Calculations on InAl5P6 in P3m1, No. 156 with PBEsol yield a mean electron mass of 0.39 electron masses. With PBE, we obtain for moissanite-6H (silicon carbide) (remark: doubtful: it includes the strain energy of another functional's geometry) an energy of formation of -0.27 eV per atom. In the lab, it shows a formation enthalpy of -65.2 kJ/mol (6H, 298 K). With r2SCAN+D3(BJ), we obtain for MoSeTe in P-6m2, No. 187 a lowest optical phonon at the zone centre (negative if imaginary) of 25.29 cm⁻¹. Calculations on wurtzite SiGe in P63mc (+2.4% biaxial strain in the (11-20) plane) with PET-OMAD-S (machine-learned potential) yield a volume of 22.0 Å³ per atom. With LDA, we obtain for ordered Sn0.125Si0.875C in P3m1, No. 156 a lattice constant a of 3.125 Å, a lattice constant c of 20.53 Å, a density of 3.934 g/cm³ and a mean distance to the nearest neighbour of 1.887 Å. Calculations on Pb3SnTi2O9 in P4mm, No. 99 with LDA+U yield a hole mass (harmonic mean over directions) of 0.604 m_e. With PBEsol, we obtain for ordered GeS0.2Te0.8 in Cm, No. 8 (biaxially strained by +2.4% in the (001) plane, cell otherwise fixed) an energy relative to the unstrained cell of 7.787 meV/atom and a mean in-plane stress, positive in tension of 2.143 GPa. With MACE-MPA-0 (machine-learned potential), we obtain for YVAs2 in P4/mmm (+3% biaxial strain in the (001) plane) an energy relative to the unstrained cell of 20.53 meV/atom and a mean in-plane stress, positive in tension of 4.817 GPa. Calculations on Fe3Co2Mn in P-3m1, No. 164 (under biaxial strain of +2% in the (10-10) plane) with PET-OMat-S (machine-learned potential) yield an energy relative to the unstrained cell of 9.155 meV/atom and a mean in-plane stress, positive in tension of 6.125 GPa. With r2SCAN, we obtain for CsBiF4 in R-3m, No. 166 a volume of 19.8 Å³ per atom. With r2SCAN, we obtain for Li2BiAsF12 in P-1, No. 2 a volume of 12.5 Å³ per atom. Calculations on Li2SbNbO6 in P4/m, No. 83 with PBEsol (remark: doubtful) yield a hole mass (harmonic mean over directions) of 1.544 m_e. With HSE06, we obtain for cubic antiperovskite Ca3SnO a calculated smallest direct gap of 0.465 eV. With PET-MAD-S 1.6 (machine-learned potential), we obtain for HfWN2 in P-6m2, No. 187 (ordering with P-6m2 symmetry, 62% of pairs unlike) a volume of 10.9 Å³ per atom. Calculations on Re3Ir in I4/mmm, No. 139 (under biaxial strain of -2% in the (001) plane) with PBEsol yield a volume of 14.1 Å³ per atom. Calculations on AlVO4 (aluminium vanadate) in I4_1/a, No. 88 with GW (G0W0 from PBEsol) yield a calculated band gap of 3.54 eV. With rSCAN, we obtain for Al2PAs in R3m a calculated smallest direct gap of 2.618 eV. With PBE, we obtain for CoNiGe2 in Pmc2_1, No. 26 (+1% [010] uniaxial strain) a calculated band gap of 0.00 eV. Calculations on ordered HfS1.2Se0.8 in P-3m1, No. 164 (ordering with P-3m1 symmetry, 40% of pairs unlike) with HSE06@PBE yield a calculated band gap of 1.33 eV. When HfS1.2Se0.8 (alloy, CdI2-type layered hexagonal, P-3m1) is measured, the band gap is 1.66 eV (300 K, optical absorption). With PBE+D3(BJ), we obtain for Hf2ZrNbS8 in P-3m1, No. 164 (biaxially strained by -3% in the (0001) plane, cell otherwise fixed) a mean distance to the nearest neighbour of 2.501 Å, a shortest distance from Zr to its first shell of neighbours of 2.517 Å and a longest distance from Zr to its first shell of neighbours of 2.517 Å. Calculations on a 2D sheet of GeBiInTe4 with PBE yield a density of states within about 0.2 eV of the Fermi level of 0.320 states/eV per atom. Calculations on HfGe2SiO8 in C2/m, No. 12 with vdW-DF2 yield a hole mass (harmonic mean over directions) of 1.656 m_e. With LDA, we obtain for LaYSc2O6 in Cm (+2% biaxial strain in the (001) plane) a mean electron mass of 1.43 electron masses. With r2SCAN, we obtain for Ti2CrN3 in P-3m1, No. 164 a density of states within about 0.2 eV of the Fermi level of 0.406 states/eV per atom, a spin polarisation near the Fermi level of 3.75 % and a largest spin moment on one atom of 2.599 μB.